DFT results

r²SCAN run on Sr2HfTiO6 (space group Fm-3m) (remark: doubtful: it includes the strain energy of another functional's geometry) finished: excess enthalpy over a mechanical mixture of Pm-3m SrTiO3 and Pm-3m SrHfO3 = 3.756 meV atom⁻¹
HSE06@PBE run on ordered GeS0.5Se0.5 (space group P21/m, No. 11), free-standing 2D crystal, 2 layers thick finished: computed E_gap = 1.98 eV; vs experiment: bulk GeS0.5Se0.5 (alloy, Pnma): band gap 1.28 eV (optical absorption)
PBE+D3(BJ) run on CaCl2 (space group Fm-3m), neutral Cl vacancy, 24-atom cell (remark: doubtful) finished: total spin magnetic moment of the cell = 0.000 Bohr magnetons, max. atomic spin moment ms = 0.000 Bohr magnetons
PBE run on TiRuO4 (space group Cmmm, No. 65), (010) surface, thickness t = 6.7 Å finished: work function Φ = 5.76 eV
r²SCAN run on IrNiSi2 (space group Pmn21), (100) surface, 3.5 Å film finished: work function Φ = 4.63 eV
PBEsol run on HfTiSi (space group Cmcm, No. 63), (001) surface, thickness t = 6.4 Å finished: density of electronic states g(E) within roughly 0.2 eV on either side of the Fermi level = 1.329 states/eV per atom
PBE run on ZrTaC2 (space group R-3m, No. 166), neutral H(i) center, vs. pure elements, 28 atoms/cell (remark: doubtful: it includes the strain energy of another functional's geometry) finished: E_f = 1.45 eV
PBEsol run on TaP4 (space group P4/mmm, No. 123) finished: length of lattice vector a = 5.060 Å, c-axis lattice parameter = 3.183 Å, volumetric mass density = 6.210 g/cm3, average nearest-neighbour interatomic distance = 2.293 Å, minimum atomic pair distance r_min = 2.227 Å
WC run on InTe, I(Te) center in a sheet, 25% I-doped finished: computed largest energy gap near the Fermi level = 0.888 eV, computed highest occupied to lowest unoccupied eigenvalue gap = 0.000 eV
r²SCAN run on GaAl5 (space group C2/m, No. 12), (100) surface, thickness t = 12.1 Å finished: work function Φ = 4.30 eV
PBE+D3(BJ) run on 2H-PbI2 (space group P-3m1, No. 164), free-standing 2D crystal, 2 layers thick finished: average nearest-neighbour interatomic distance = 3.242 Å, thickness t measured between outermost atomic centres = 10.80 Å, average layer spacing d_avg = 7.003 Å
PBE run on Ge5Si9 (space group R3m), Sb substituting for Si (site 6 of 9), 11.1% Sb finished: length of lattice vector a = 3.951 Å, c-axis lattice parameter = 69.91 Å, doped-site bond distance d_avg, averaged over the 4 nearest neighbours = 2.727 Å, per-atom volume change ΔV/V0 = 4.595 %
rigid-ion Morse (force field) run on Li2TiO3 (space group Immm, No. 71), (010) surface, thickness t = 3.9 Å finished: surface energy = 1.18 J m-2
PBEsol run on AlB2-type CaGa2 (space group P6/mmm), (11-20) surface, 4.3 Å film finished: density of electronic states g(E) within roughly 0.2 eV on either side of the Fermi level = 0.800 states/eV per atom
MACE-MPA-0 (machine-learned potential) run on ordered Ba0.5Sr0.5Al3.5Ga0.5 (space group Cm, No. 8) finished: G_VRH = 28.93 GPa, modulus of elasticity (Hill average) = 73.59 GPa, largest normal-mode wavenumber at the simulation cell's Brillouin-zone center = 321.5 cm-1, excess enthalpy over a mechanical mixture of C2/m BaSrGa8 and C2/m BaSrAl8 = -11.78 meV atom⁻¹, polycrystalline Poisson's ratio ν (Hill average) = 0.272, polycrystalline longitudinal sound velocity = 5.111 km/s
PBE run on TaNbCN (space group Cm, No. 8), (010) surface, thickness t = 6.0 Å finished: average nearest-neighbour interatomic distance = 2.109 Å, slab thickness between the outermost nuclei = 4.279 Å, minimum atomic pair distance r_min = 2.019 Å
PBEsol run on TiAu, slab model of the (110) surface, approx. thickness 7 Å, Pd instead of the outermost Au finished: work function Φ = 4.06 eV
r²SCAN+D3(BJ) run on Sb4Se3Te3 (space group C2/m), (010) surface, 8.3 Å film finished: computed E_gap = 0.83 eV; vs experiment: bulk Sb2Se1.5Te1.5 (alloy): optical gap 0.09 eV (optical properties)
LDA run on CsRb3WSeO6 (space group P3, No. 143) finished: volumetric mass density = 4.698 g/cm3, average nearest-neighbour interatomic distance = 2.109 Å, length of lattice vector a = 6.390 Å, c-axis lattice parameter = 7.479 Å, mean bond length at the Cs site for 6-fold coordination = 2.910 Å, mean bond length at the Rb site for 6-fold coordination = 2.992 Å
PBEsol run on In3P2As (space group I4/mmm, No. 139), Pb(In) center (next to 4 As and 2 P), 6.67% Pb-doped finished: density of electronic states g(E) within roughly 0.4 eV on either side of the Fermi level = 0.476 states/eV per atom
PBEsol run on Sc2Pt3Si2, slab model of the (010) surface, approx. thickness 13 Å, Hf instead of the outermost Sc finished: density of electronic states g(E) within roughly 0.2 eV on either side of the Fermi level = 0.389 states/eV per atom
HSE06@PBE run on CsCl-type CsAu (space group Pm-3m, No. 221), (110) surface, thickness t = 15.5 Å finished: E_vac − E_CBM = 2.36 eV; vs experiment: CsAu (Pm-3m): electron affinity 1.4 eV
PBE+D3 run on Cu2O (space group Pn-3m), (111) surface, 7.3 Å film (remark: doubtful: it includes the strain energy of another functional's geometry) finished: surface energy = 1.07 J m-2
revPBE run on B3 BeS, neutral V(Be) center, 54 atoms per supercell finished: total spin magnetic moment of the cell = 2 Bohr magnetons, max. atomic spin moment ms = 0.230 Bohr magnetons
LDA run on WGeSi, slab model of the (100) surface, approx. thickness 8 Å, Pt instead of the outermost Ge finished: work function Φ = 5.14 eV
HSE06 run on ordered InP0.6As0.4 (space group Cm, No. 8), neutral V(P) center (site 2 of 2), 30 atoms per supercell finished: computed highest occupied to lowest unoccupied eigenvalue gap = 0.000 eV
PBE run on wurtzite CdSe (space group P63mc), (10-10) surface, 7.5 Å film (remark: doubtful: it includes the strain energy of another functional's geometry) finished: surface energy = 0.22 J m-2
PBEsol run on wurtzite AlN (space group P63mc, No. 186), C(N) center, doped at 1 in 24, biaxially strained by +2.4% in the (0001) plane finished: substitutional energy = 4.77 eV
PBEsol run on ordered GeI1.25Br0.75, free-standing 2D crystal finished: average nearest-neighbour interatomic distance = 2.860 Å, thickness t measured between outermost atomic centres = 3.589 Å, length of lattice vector a = 8.231 Å, b lattice parameter = 14.22 Å, mean bond length at the I site for 3-fold coordination = 2.974 Å, mean bond length at the Br site for 3-fold coordination = 2.806 Å
PBEsol+D3(BJ) run on 14H-CdI2 (space group P3m1, No. 156), free-standing 2D crystal, 3 layers thick finished: E_vac − E_CBM = 3.77 eV
LDA run on Ti5CN4 (space group C2/m, No. 12), neutral V(Ti) center (next to 2 C and 4 N), 30 atoms per supercell finished: density of electronic states g(E) within roughly 0.4 eV on either side of the Fermi level = 0.299 states/eV per atom
PBE run on ordered Cd0.75Zn0.25Se (space group P3m1, No. 156), In(Cd) center (site 1 of 3), 1 out of 12 (remark: doubtful: it includes the strain energy of another functional's geometry) finished: substitutional energy = 0.71 eV